DFT results

| compound | space group | system | functional | remark | result | observed |
|---|---|---|---|---|---|---|
| UPd₂Si₂ | I4/mmm | +1.2% equibiaxial strain in (001) | DFT (r2SCAN) | - | volume 17.4 Å^3/atom | unstrained UPd2Si2 (I4/mmm): volume = 17.67 Å³/atom (diffraction) |
| BaRh2Sn | Pmmn | - | hybrid DFT (HSE06) | - | computed energy gap 0.00 eV | - |
| TiPt₂Se₃Te₃ | P31m | +1.2% equibiaxial strain in (0001) | r²SCAN+D3(BJ) | - | lattice constant a 6.623 Å; c-axis length 5.843 Å; mass density 7.914 g/cm^3; mean nearest-neighbor separation 2.572 Å; shortest bond length from Te to its first coordination sphere 2.656 Å; longest Te–X distance (X = first-shell neighbor) 2.836 Å | - |
| Ti₂MoCo₆Ni₃ | R3m | - | SevenNet-l3i5 (machine-learned potential) | - | lowest optical phonon frequency at Γ (imaginary shown as negative) 86.83 cm^-1 | - |
| beta-AgBiSe₂ | - | at 6 GPa | DFT (r2SCAN) | - | optical transition energy (median) 2.618 eV | - |
| ZrTiO₄ | Pmmm | - | DFT-PBEsol | - | computed energy gap 1.91 eV | ZrTiO4 (alloy, Pbcn): band gap = 3.65 eV (diffuse reflectance at room temperature) |
| PdGe₂ | Cmce | ε_[001] = +4.5%, uniaxial | DFT (r2SCAN) | - | density of electronic states g(E) within roughly 0.4 eV on either side of the Fermi level 0.353 states/eV per atom; strain energy 12.78 meV atom⁻¹; axial stress under uniaxial loading (tensile positive) 5.010 GPa | - |
| Ag₃AuIn₈ | Ibam | - | DFT-PBEsol | - | density of electronic states g(E) within roughly 0.4 eV on either side of the Fermi level 0.358 states/eV per atom; energy relative to the P422 ordering -0.907 meV atom⁻¹ | - |
| Cu₆Sn | R3̄m | - | PET-OMAD-S (machine-learned potential) | - | volume 12.8 Å^3/atom | - |
| ZnCd₃S₄ | I4̄2m | - | DFT-PBEsol | - | computed energy gap 1.19 eV | - |
| tetragonal SrTiO3 | I4/mcm | -0.75% biaxial strain in the (110) plane | hybrid DFT (HSE06) | - | lattice constant a 5.503 Å; c-axis length 7.741 Å; mass density 5.199 g/cm^3; mean nearest-neighbor separation 2.091 Å; shortest bond length from O to its first coordination sphere 1.934 Å; longest O–X distance (X = first-shell neighbor) 1.959 Å | unstrained SrTiO3 (I4/mcm): a = 5.511, c = 7.796 Å (diffraction); unstrained SrTiO3 (cubic, Pm-3m): density = 5.15 g/cm³ |
| TiMn₂Se₆ | P3̄m1 | - | r²SCAN+rVV10 | - | volume 21.5 Å^3/atom | - |
| Fe₃Sn₂Ge | P6/mmm | parallel spins | DFT-PBEsol | - | density of electronic states g(E) within roughly 0.2 eV on either side of the Fermi level 0.809 states/eV per atom; maximum spin magnetic moment on a single atom 1.590 Bohr magnetons | - |
| Pd2CuSn | Fm-3m | at 4 GPa | DFT (r2SCAN) | - | density of electronic states g(E) within roughly 0.2 eV on either side of the Fermi level 0.353 states/eV per atom; mean Fermi velocity ⟨vF⟩ 9.928 10⁵ m/s; enthalpy relative to the P4/mmm phase -34.95 meV atom⁻¹ | - |
| LaAgOSe | P4/nmm | - | DFT (r2SCAN) | - | electron effective mass 0.29 mₑ | - |
| MgVO₃ | Cmcm | - | hybrid DFT (HSE06) | doubtful | hole eff. mass (directional harmonic avg.) 5.862 mₑ | - |
| Fe6Ga2N | Fm-3m | - | DFT-PBEsol | - | maximum spin magnetic moment on a single atom 1.519 Bohr magnetons | - |
| Hf3MnPd12 | P4/mmm | - | rMS-RPBEl | - | density of electronic states g(E) within roughly 0.4 eV on either side of the Fermi level 0.399 states/eV per atom; spin polarization ratio near the Fermi energy 7.03 %; maximum spin magnetic moment on a single atom 4.172 Bohr magnetons | - |
| MgZn₄O₅ | Immm | +1% equibiaxial strain in (001) | DFT (r2SCAN) | - | lattice constant a 3.046 Å; length of lattice vector b 4.303 Å; c-axis length 14.95 Å; mass density 6.199 g/cm^3; mean nearest-neighbor separation 2.129 Å; shortest bond length from Zn to its first coordination sphere 2.133 Å | - |
| gamma-MoNi₃ | - | +2.4% equibiaxial strain in (010) | PET-OMat-S (machine-learned potential) | - | strain energy 16.54 meV atom⁻¹; mean biaxial stress (tension positive) 9.177 GPa | - |
| B1 NpTe | - | - | DFT-PBEsol | - | volume 28.1 Å^3/atom | - |
| Cs₂KYBr₆ | Fm3̄m | +1.2% equibiaxial strain in (001) | DFT (r2SCAN) | - | volume 41.6 Å^3/atom | - |
| TiRuPt₂Si₅ | P3m1 | uniaxially strained by +1.5% along [0001], zero transverse strain | MACE-MPA-0 (machine-learned potential) | - | strain energy 2.825 meV atom⁻¹; axial stress under uniaxial loading (tensile positive) 3.666 GPa | - |
| Ag₆Au₂In | Immm | in the unit cell of Cu₂Ag₆In | DFT-PBEsol | - | computed energy gap 0.00 eV | - |